DFT results

[revPBE] ZrGeO4 (I41/a): mean atomic volume = 11.0 Å³ per atom [experiment: volume = 10.41 Å³/atom (diffraction)]
[SevenNet-0 (machine-learned potential)] monoclinic TiSc2SiO7 (Cm, No. 8): mean atomic volume = 12.6 Å³ per atom
[MACE-MPA-0 (machine-learned potential)] tetragonal TiZrPbSrO6 (I-4, No. 82): mean atomic volume = 13.5 Å³ per atom
[DFT (PBEsol)] rhombohedral GaVAl6O12 (R3, No. 146): mean atomic volume = 8.9 Å³ per atom
[DFT-LDA] ScAlO3 (R3c): mean atomic volume = 9.5 Å³ per atom [experiment: ScAlO3 (Pnma): volume = 9.30 Å³/atom (diffraction)]
[r2SCAN meta-GGA] orthorhombic WHfO4 (Cmmm, No. 65): mean atomic volume = 11.9 Å³ per atom
[MEAM (force field)] D03-ordered triiron aluminide: mean atomic volume = 11.9 Å³ per atom
[MACE-MPA-0+D3(BJ) (machine-learned potential)] cubic AlSc3N4 (Pm-3m, No. 221): mean atomic volume = 10.6 Å³ per atom
[PET-OMAD-S (machine-learned potential)] beta-gallium oxide (C2/m, No. 12): mean atomic volume = 10.6 Å³ per atom [experiment: volume = 10.44 Å³/atom (273 K, diffraction)]
[PET-MAD-S 1.6 (machine-learned potential)] monoclinic SnGeSi (C2, No. 5): mean atomic volume = 25.5 Å³ per atom
[DFT (PBE)] Ge2SbAuTe5 (P3m1): mean atomic volume = 28.1 Å³ per atom
[DFT (PBEsol)] SnSi3 (P3m1): mean atomic volume = 23.3 Å³ per atom
[DFT-LDA] B3P2N (Cmcm): mean atomic volume = 12.8 Å³ per atom
[r2SCAN meta-GGA] zinc-blende AlP (F-43m): mean atomic volume = 20.5 Å³ per atom
[rVV10] orthorhombic Sn3MgO4 (Amm2, No. 38): mean atomic volume = 18.5 Å³ per atom
[DFT-LDA] rhombohedral NbTa3Li2Na2O12 (R3, No. 146): mean atomic volume = 10.9 Å³ per atom
[r2SCAN meta-GGA] orthorhombic BAlIn2Sb2As2 (Amm2, No. 38): mean atomic volume = 25.9 Å³ per atom
[DFT (PBE)] monoclinic BiNa2SbO4 (C2, No. 5): mean atomic volume = 16.1 Å³ per atom
[DFT (PBEsol)] rhombohedral Co3Ge2SeS (R3m, No. 160): mean atomic volume = 13.7 Å³ per atom
[DFT-LDA] monoclinic Ga2AlInAs3Sb (Cm, No. 8): mean atomic volume = 25.3 Å³ per atom
[AM05] alpha-PbF2 (Pnma): mean atomic volume = 16.3 Å³ per atom [experiment: volume = 15.91 Å³/atom (diffraction)]
[PET-MAD-S 1.6 (machine-learned potential)] monoclinic PbSi2N4 (Pm, No. 6): mean atomic volume = 12.3 Å³ per atom
[DFT (PBE)] orthorhombic TiZrHf2O8 (Pmmm, No. 47): mean atomic volume = 12.2 Å³ per atom
[PET-OMAD-S (machine-learned potential)] monoclinic Ga2In3As5 (Cm, No. 8): mean atomic volume = 25.9 Å³ per atom